Task: estimate the WC+SOC result for AlB2P2Sb (P3m1, no. 156) (remark: doubtful: the gap is so narrow that the bands may be inverted).
Answer: directional harmonic mean hole mass ⟨1/mh*⟩⁻¹ 0.280 m₀

Task: estimate the TPSS result for O3-NaScO2 (R-3m) (+6.75% shear strain between [0001] and [1-100]).
Answer: calculated energy gap 4.1 eV

Task: estimate the r2SCAN result for LiBC (lithium borocarbide) (P6_3/mmc, no. 194).
Answer: calculated energy gap 1.1 eV

Task: estimate the r2SCAN result for ordered Cd0.2Hg0.8Te (I-4, no. 82).
Answer: formation energy -0.3 eV/atom

Q: What does PBEsol+DMFT give for Tl2MnSnTe4 (I-42m, no. 121)?
A: The largest local d moment surviving at long times in the paramagnet is 4.811 μB and the maximum short-time (τ = 0) d-shell moment is 4.832 μB.

Q: What does rVV10 give for ordered Ge0.8Sn0.2S0.8Te0.2 (R3m, no. 160)?
A: The calculated energy gap is 0.2 eV.

Task: estimate the r2SCAN result for LaAu2Li2 (I4/mmm) (+1.6% biaxial strain in the (001) plane).
Answer: cell parameter a 4.077 Å, unit-cell parameter c 12.95 Å, theoretical density 8.434 g/cm³, mean nearest-neighbour distance 2.819 Å, minimum first-shell distance around Li 2.718 Å and largest Li–ligand distance in the first coordination shell 2.883 Å

Q: What does WC give for B2 lithium bromide (remark: doubtful: it includes the strain energy of another functional's geometry)?
A: The total energy per atom referenced to the wurtzite (B4) structure is 236.6 meV per atom.

Q: What does v2-sregTM give for Pt9AuSn2 (P4/mmm, no. 123) (biaxially strained by +3% in the (001) plane, cell otherwise fixed)?
A: The density of states within about 0.4 eV of the Fermi energy is 0.850 states/eV per atom.

Task: estimate the HSE06 result for SrCa2MoN4 (Pmn21).
Answer: calculated lowest direct band-gap energy E_dir 3.736 eV and median energy of optical transitions 7.290 eV

Task: estimate the r2SCAN result for Mn5Co (P-62m) (+4.5% shear strain between [0001] and [11-20]) (remark: doubtful: two programs disagree under PBEsol).
Answer: imaginary part of the refractive index at 589 nm 5.922, refractive index n (λ = 193 nm) 0.694 and imaginary part of the refractive index at 193 nm 2.132

Task: estimate the rev-vdW-DF2 result for WSe2 (tungsten diselenide) (P-6m2, no. 187).
Answer: directional harmonic mean hole mass ⟨1/mh*⟩⁻¹ 1.001 m₀
When WSe2 (1H monolayer, P63/mmc) is measured, the hole mass is 0.42 m_e (monolayer, doped, scanning SET compressibility).

Q: What does rev-vdW-DF2 give for MnS2 (manganese disulfide) (P-3m1, no. 164) (ε_biax = +3.6% in the (0001) plane)?
A: The M_orb for the most magnetic atomic species is 0.002 μB, the strain energy Es is 16.57 meV per atom and the mean biaxial stress (tension positive) is 4.629 GPa.

Task: estimate the r2SCAN-L result for Au2In (C2/m, no. 12).
Answer: formation energy -0.1 eV/atom

Task: estimate the HSE06 result for Be3SeTe2 (Cc, no. 9).
Answer: calculated energy gap 2.8 eV

Q: What does revPBE0 give for RbYIn2Br6 (R3, no. 146)?
A: The calculated energy gap is 4.9 eV.

Q: What does AM05 give for MoRu2 (C2/m, no. 12) (+1% uniaxial deformation along [100])?
A: The calculated energy gap is 0.0 eV.

Task: estimate the LC-ωPBE result for Al2NP (R3m, no. 160) (pressure: 8 GPa).
Answer: volume 14 Å³/atom

Q: What does r2SCAN give for Ta3Ir4Ti (P4/mmm, no. 123)?
A: The density of states within about 0.2 eV of the Fermi energy is 0.670 states/eV per atom.

Task: estimate the HSE06 result for Pb2NbSnO6 (P4/mmm, no. 123) (remark: doubtful: it includes the strain energy of another functional's geometry).
Answer: formation energy -1.7 eV/atom

Q: What does PET-OMat-S (machine-learned potential) give for Sr3Zn4Si2 (C2/m, no. 12) (pressure: 6 GPa)?
A: The volume is 22 Å³/atom.

Task: estimate the PET-OMat-S (machine-learned potential) result for rutile-type copper(II) fluoride (P4_2/mnm, no. 136) (remark: not the ground state).
Answer: volume 12 Å³/atom
In the lab, CuF2 (P21/c) shows a volume of 11.45 Å³/atom (diffraction).

Task: estimate the LDA result for V3Cr5 (P4/mmm, no. 123) (ε_biax = +2% in the (110) plane).
Answer: density of states within about 0.2 eV of the Fermi energy 0.623 states/eV per atom

Q: What does r2SCAN give for CoAu2Cu3Sn6 (P3m1, no. 156)?
A: The cell parameter a is 4.151 Å, the unit-cell parameter c is 15.69 Å, the theoretical density is 9.615 g/cm³ and the mean nearest-neighbour distance is 2.621 Å.